Simulation summary

Formula & Symmetry & System & experimental value & Method & Remark & Result \\
\hline
TiReSi & P$\bar{6}$2m, hexagonal & (10$\bar{1}$0) facet, 13.8 Å film & - & SevenNet-0 (machine-learned potential) & - & surface energy 1.94 J/m2 \\
Al$_{3}$InAsSb$_{3}$ & R3m, rhombohedral & (11$\bar{2}$0) facet, 13.0 Å film & - & PBEsol+D3(BJ) & doubtful: it includes the strain energy of another functional's geometry & surface energy 1.13 J/m2 \\
MnNiSeTe & P3m1, trigonal & (11$\bar{2}$0) facet, 3.9 Å film & - & DFT-PBE & doubtful & density of states within about 0.2 eV of the Fermi level 0.639 states/eV per atom; spin polarisation near the Fermi level 77.90 %; largest spin moment on one atom 3.705 μB \\
Sn$_{4}$S$_{3}$Se$_{5}$ & Pm, monoclinic & 2D form, 1 layer & - & rev-vdW-DF2 & - & theoretical smallest direct gap 0.903 eV \\
Ca$_{4}$Sb$_{2}$Se & P$\bar{6}$m2, hexagonal & point defect $\mathrm{Sn_{Sb}}$, 12.5% Sn & - & HSE06@PBE & - & theoretical gap between filled and empty levels 0.757 eV; net spin moment of the cell 1 μB; largest spin moment on one atom 0.043 μB \\
A15 Nb$_{3}$Ge & Pm$\bar{3}$n, cubic & - & - & DFT-r2SCAN & doubtful: the average over energy may be far from the value at the Fermi level itself, and can even change the other way & density of states within about 0.4 eV of the Fermi level 1.031 states/eV per atom \\
gamma-SnF$_{2}$ & P4$_{1}$2$_{1}$2, tetragonal & (001) facet, 10.3 Å film & - & HSE06@PBE & - & electron affinity 2.33 eV \\
TaNb$_{2}$CN$_{2}$ & P3m1, trigonal & point defect $\mathrm{Mo_{Nb}}$ (next to 6 N), 1 in 8 & - & DFT (LDA) & - & density of states within about 0.4 eV of the Fermi level 0.310 states/eV per atom \\
trigonal Se & P3$_{2}$21, trigonal & point defect $\mathrm{Sb_{Se}}$, 1 in 27 & - & PBE+D3(BJ) & - & lattice constant a 4.066 Å; lattice constant c 5.159 Å; mean distance from the doped site to its 2 nearest neighbours 2.677 Å; change in volume per atom 0.783 % \\
W$_{2}$MoSi$_{6}$ & Immm, orthorhombic & (001) facet, 9.7 Å film & - & DFT-PBE & - & mean distance to the nearest neighbour 2.572 Å; distance between the film's outermost nuclei 7.976 Å; shortest distance between two atoms 2.532 Å \\
WMoS2Se2 & P3m1 & neutral S-on-W antisite, 24-atom cell, from the pure elements & - & PBE+D3(BJ) & - & formation energy 5.51 eV \\
NaAgTiWO6 & R3 & - & - & MS2 & doubtful & mean electron effective mass 1.02 m_e \\
PdSe$_{2}$ & Pbca, orthorhombic & - & - & DFT (LDA) & - & density of states within about 0.4 eV of the Fermi level 0.568 states/eV per atom \\
rock salt ScN & Fm$\bar{3}$m, cubic & (001) facet, 6.8 Å film & - & DFT-PBE & - & mean distance to the nearest neighbour 2.199 Å; distance between the film's outermost nuclei 4.415 Å; shortest distance between two atoms 2.190 Å \\
L10 NiFe & - & neutral point defect $\mathrm{B_{i}}$, 32-atom cell, Fe-rich & - & MACE-MPA-0 (machine-learned potential) & - & formation energy 0.49 eV \\
In5GaAs6 & Cm & (010) surface, 6.5 Å film & - & DFT (LDA) & doubtful: it includes the strain energy of another functional's geometry & surface energy 0.70 J/m2 \\
InB$_{2}$N$_{3}$ & Cm, monoclinic & - & - & PET-MAD-S 1.6 (machine-learned potential) & - & bulk modulus 145 GPa \\
GaAl5N6 & P31m & neutral N vacancy (site 1 of 3), 36-atom cell & - & r2SCAN+D3(BJ) & - & net spin moment of the cell 1 μB; largest spin moment on one atom 0.205 μB \\
MoSSe & P$\bar{6}$m2, hexagonal & neutral point defect $\mathrm{V_{Se}}$, 24-atom cell, from the pure elements & - & optB88-vdW & doubtful: it includes the strain energy of another functional's geometry & formation energy 2.44 eV \\
orthorhombic PtSi & Pnma, orthorhombic & (010) facet, 7.2 Å film & - & SevenNet-l3i5 (machine-learned potential) & - & surface energy 1.21 J/m2 \\
InGaAsSb & R3m, rhombohedral & (11$\bar{2}$0) facet, 8.8 Å film & - & PBEsol+D3 & - & electron affinity 3.90 eV \\
Zr2NbCN2 & Imm2 & (010) surface, 9.0 Å film & - & DFT-r2SCAN & - & surface energy 1.54 J/m2 \\
TiGeSi & Fdd2, orthorhombic & (010) facet, 10.7 Å film & - & DFT-PBE & - & work function 3.68 eV \\
Al$_{2}$PSb & P3m1, trigonal & (11$\bar{2}$0) facet, 8.2 Å film & - & r2SCAN+D3(BJ) & - & electron affinity 3.84 eV \\
Ga$_{5}$AlP$_{5}$As & Pm, monoclinic & - & - & PET-MAD-S 1.6+D3(BJ) (machine-learned potential) & - & shear modulus (Hill average) 47.94 GPa; Young's modulus (Hill average) 119.6 GPa \\
TaWMoS$_{6}$ & P3m1, trigonal & point defect $\mathrm{Te_{S}}$ (site 4 of 6), 1 in 24 & - & DFT (LDA) & - & density of states within about 0.4 eV of the Fermi level 0.247 states/eV per atom \\
GaAl$_{2}$N$_{3}$ & P6$_{3}$mc, hexagonal & neutral point defect $\mathrm{V_{N}}$ (next to 1 Al and 3 Ga), 48-atom cell & GaAl2N3 (alloy, P63mc): band gap = 4.87 eV (film, optical transmittance and reflectance) & DFT (LDA) & - & theoretical widest gap near the Fermi level 1.811 eV; theoretical gap between filled and empty levels 0.000 eV \\
Sc$_{3}$GaN$_{4}$ & I4/mmm, tetragonal & (100) facet, 9.0 Å film & - & DFT-PBE & - & mean distance to the nearest neighbour 2.162 Å; distance between the film's outermost nuclei 6.701 Å; shortest distance between two atoms 2.112 Å \\
Mg2CdZnS4 & P3m1 & - & - & RPBE & - & hole mass (harmonic mean over directions) 0.628 m_e \\
AlInGa2P4 & I-42m & Zn substituting for In, 1 in 4 & - & DFT-PBEsol & - & lattice constant a 5.502 Å; lattice constant c 11.11 Å; mean distance from the doped site to its 4 nearest neighbours 2.361 Å; change in volume per atom -1.718 % \\
Si$_{2}$N$_{2}$O & - & film, in (110) orientation,, about 9 Å thick, with P for the outermost N & - & DFT (LDA) & - & electron affinity 4.07 eV \\
Lu$_{2}$Si$_{3}$N$_{4}$O$_{3}$ & P$\bar{4}$2$_{1}$m, tetragonal & (100) facet, 11.4 Å film & - & MACE-MPA-0 (machine-learned potential) & - & surface energy 2.13 J/m2 \\